DFT results

r²SCAN+D3(BJ) predicts that AgGa3P2Se2 [P-4m2, No. 115] has a hole mass (harmonic mean over directions) of 0.303 m_e.
r²SCAN+D3(BJ)-ATM predicts that Ti2VSi3 [Amm2, No. 38] has an energy of formation of -0.53 eV per atom.
EAM (force field) predicts that ZrNi6Al [P4/mmm] (+3% biaxial strain in the (110) plane, other dimensions held) (remark: without LO-TO splitting) has a top optical phonon of 302 cm⁻¹.
PBEsol+D3 predicts that aluminum monotelluride [R-3m, No. 166] (+0.75% isotropic strain within the (0001) plane) has a volume of 30.2 Å³ per atom.
vdW-DF-C09 predicts that lithium aluminum selenide [P-4m2, No. 115] has a mean electron mass of 0.21 electron masses.
PET-OMat-S (machine-learned potential) predicts that MgSiAsP [I2_12_12_1, No. 24] has a volume of 22.6 Å³ per atom.
HSE06 hybrid DFT predicts that TiNbVW [F-43m] (-1.5% biaxial strain in the (001) plane) has a volume of 15.6 Å³ per atom.
HSE06 hybrid DFT predicts that Hf2Sn2PtS10 [P-3m1] (remark: doubtful: it includes the strain energy of another functional's geometry) has an energy of formation of -0.96 eV per atom.
r2SCAN meta-GGA gives orthorhombic AgCNS [Pnnm, No. 58] (-2% isotropic strain within the (001) plane) a lowest optical phonon at the zone centre (negative if imaginary) of 11.45 cm⁻¹, a mean electronic relative permittivity of 3.701 and a long-wavelength refractive index (mean over directions) of 1.924.
DFT (PBEsol) gives Ba6SnS8 [Fm-3m, No. 225] a calculated smallest direct gap of 0.997 eV.
rVV10 gives Sb3S2 [I4/mmm] (remark: without LO-TO splitting) a top optical phonon of 207 cm⁻¹.
r²SCAN+D3(BJ) predicts that AuCd-type NbPt (-0.8% [001] uniaxial strain) has a density of states within about 0.2 eV of the Fermi level of 0.795 states/eV per atom, a mean Fermi velocity of 4.369 10⁵ m/s, an energy relative to the unstrained cell of 1.048 meV/atom and a uniaxial stress, positive in tension of -2.748 GPa.
r2SCAN meta-GGA predicts that YScCd [I4mm, No. 107] has a resistivity times mean free path, ρλ (in the basal plane) of 13.11 10⁻¹⁶ Ω m² and a resistivity times mean free path, ρλ (along c) of 18.87 10⁻¹⁶ Ω m².
r2SCAN meta-GGA predicts that Al3PSb2 [P3m1] has an energy of formation of -0.34 eV per atom.
HSE06 hybrid DFT gives W2ZnSe4 [Fd-3m, No. 227] (remark: without LO-TO splitting) a top optical phonon of 273 cm⁻¹.
DFT (PBEsol) predicts that Pt4I5Br3 [P1] has a volume of 30.5 Å³ per atom.
r2SCAN meta-GGA predicts that BeZnCdS2Se [P2_1, No. 4] has a mean distance from Be to its 4 nearest neighbours of 2.160 Å and a mean distance from Zn to its 4 nearest neighbours of 2.366 Å.
r²SCAN+D3(BJ) predicts that Pt2RhCu3 [P4/mmm, No. 123] has a net moment of 0.23 μB per atom.
HISS gives Mg2AgAlSe4 [I-42m] (+2.4% biaxial strain in the (001) plane, other dimensions held) a calculated band gap of 3.12 eV.
B3LYP predicts that CsK2Cu3As2 [R-3m] (at 2 GPa) has a calculated band gap of 2.56 eV.
r2SCAN meta-GGA predicts that alpha-germanium telluride (+5.4% shear deformation between [11-20] and [1-100]) (remark: doubtful: the gap is so narrow that the bands may be crossed or inverted) has a calculated smallest direct gap of 0.821 eV.
rSCAN gives La3YIn4S12 [Pm, No. 6] (remark: doubtful: it includes the strain energy of another functional's geometry) an energy of formation of -1.61 eV per atom.
r2SCAN meta-GGA gives TaCoGe [F-43m] a lattice constant a of 5.664 Å, a density of 11.43 g/cm³, a mean distance to the nearest neighbour of 2.452 Å and a mean distance from Ta to its 4 nearest neighbours of 2.452 Å.
HSE06 hybrid DFT predicts that TaNb2W3 [P4/mmm, No. 123] has a density of states within about 0.2 eV of the Fermi level of 0.641 states/eV per atom.
rev-vdW-DF2 predicts that hexagonal boron nitride (P = 4 GPa) has a volume of 8.2 Å³ per atom. Experiment gives BN (P63/mmc) at ambient pressure a volume of 9.04 Å³/atom (diffraction).
optB88-vdW gives WZn [P21/m] (remark: doubtful) a mean Fermi velocity of 4.923 10⁵ m/s.
vdW-DF3-opt1 predicts that CsBeAs [P-6m2] has a hole mass (harmonic mean over directions) of 0.385 m_e, a shear modulus (Hill average) of 28.79 GPa, a Young's modulus (Hill average) of 69.87 GPa, an energy relative to the C2/m structure of 78.53 meV/atom and a Poisson's ratio (Hill average) of 0.213.
HSEsol predicts that Li2LaGaO4 [I-42m, No. 121] has a calculated band gap of 6.02 eV.
DFT (PBEsol) predicts that SrAg [Pm-3m] (on the lattice of SrMg) has a density of states within about 0.2 eV of the Fermi level of 0.902 states/eV per atom, a mean Fermi velocity of 5.491 10⁵ m/s, a Drude plasma energy (mean over directions) of 5.288 eV and a resistivity times mean free path, ρλ (mean over directions) of 12.04 10⁻¹⁶ Ω m².
r²SCAN+rVV10 predicts that Al7P2Bi3Sb2 [R3m, No. 160] has a volume of 27.7 Å³ per atom.
HSE06 hybrid DFT gives wolframite indium niobate (P = 4 GPa) a lattice constant a of 4.819 Å, a lattice constant b of 5.739 Å, a lattice constant c of 5.106 Å, a density of 6.391 g/cm³, a mean distance to the nearest neighbour of 1.937 Å and a shortest distance from O to its first shell of neighbours of 1.866 Å. In experiments on InNbO4 (P2/c), a = 4.836, b = 5.771, c = 5.144 Å (powder X-ray diffraction, on the paper's own axes).
r2SCAN meta-GGA predicts that LaGaSe2 [P2_1/m, No. 11] has a static permittivity of 30.4.